{"formula": "rhombohedral Y2GeS", "sg": "#166", "xc": "HSE", "remark": "without LO-TO splitting", "highest-frequency Γ mode without LO–TO splitting [cm⁻¹]": 241}
{"formula": "hexagonal LaPt4Zn", "sg": "#187", "xc": "r²SCAN", "volume per atom [Å3/atom]": 18}
{"formula": "trigonal SnSi3", "sg": "#156", "case": "uniaxially strained by -2% along [0001]", "xc": "r2SCANh", "remark": "doubtful", "theoretical smallest valence-to-conduction band gap at the same k-point [eV]": 0.675}
{"formula": "trigonal ZrNb3C2P2", "sg": "#156", "xc": "r2SCAN+SOC", "theoretical band gap [eV]": 0.0}
{"formula": "tetragonal Sr4Mn4Sn3Ge", "sg": "#107", "xc": "HSE", "remark": "not the ground state", "density of states N(E) averaged over approximately EF ± 0.4 eV [states/eV per atom]": 0.266, "spin polarisation in the vicinity of the Fermi level [%]": -33.43, "maximum local spin moment [μ_B]": 4.579}
{"formula": "Ca2ZnGa", "sg": "Fm-3m", "case": "on the lattice of Ca2AuGa", "xc": "HSE", "density of states N(E) averaged over approximately EF ± 0.2 eV [states/eV per atom]": 0.443, "Fermi-surface average of vF [10⁵ m/s]": 8.495}
{"formula": "BeZnTe2", "sg": "P-4m2", "xc": "PBEsol+U", "remark": "doubtful: it includes the strain energy of another functional's geometry", "energy relative to the composition-weighted average of ZnTe and BeTe in their F-43m forms [meV per atom]": 18.14}
{"formula": "cubic Pd", "sg": "#225", "xc": "r2SCAN-L", "density of states N(E) averaged over approximately EF ± 0.2 eV [states/eV per atom]": 2.308, "Fermi-surface average of vF [10⁵ m/s]": 2.740, "Drude plasma energy ħω_p averaged over directions [eV]": 6.961, "mean ρ0 × λ over crystal directions [10⁻¹⁶ Ω m²]": 4.551, "expt.": "plasma energy = 6.5 eV (crystalline, Drude fit)"}
{"formula": "tetragonal BaSr3Zn2", "sg": "#99", "case": "uniaxially strained by +2% along [001]", "xc": "GGA-PBEsol", "density of states N(E) averaged over approximately EF ± 0.2 eV [states/eV per atom]": 0.812, "strain energy Es [meV per atom]": 1.440, "stress along the uniaxial loading direction (positive for tension) [GPa]": 0.600}
{"formula": "cubic Mg6TiO8", "sg": "#225", "xc": "SevenNet-0 (machine-learned potential)", "polycrystalline shear modulus in the Voigt-Reuss-Hill approximation [GPa]": 73.37, "aggregate Young's modulus Y (VRH) [GPa]": 184.8, "elastic tensor component C11 [GPa]": 201.7, "elastic tensor component C12 [GPa]": 91.30, "elastic tensor component C44 [GPa]": 88.75, "Poisson's ratio νH in the Hill approximation": 0.260}
{"formula": "sphalerite-type CdTe", "case": "[001]–[110] shear strain: +4.5%", "xc": "GGA-PBEsol", "remark": "without LO-TO splitting", "highest-frequency Γ mode without LO–TO splitting [cm⁻¹]": 142, "expt.": "unstrained CdTe (F-43m): highest zone-centre phonon = 141 cm⁻¹ (Raman scattering)"}
{"formula": "tetragonal ZrNi2Cu", "sg": "#119", "xc": "SevenNet-l3i5 (machine-learned potential)", "elastic tensor component C44 [GPa]": 59.98, "Poisson's ratio νH in the Hill approximation": 0.376, "longitudinal sound velocity vl (polycrystalline) [km/s]": 5.231, "polycrystalline shear wave velocity [km/s]": 2.334, "Debye temperature ΘD from the average sound velocity [K]": 327.3}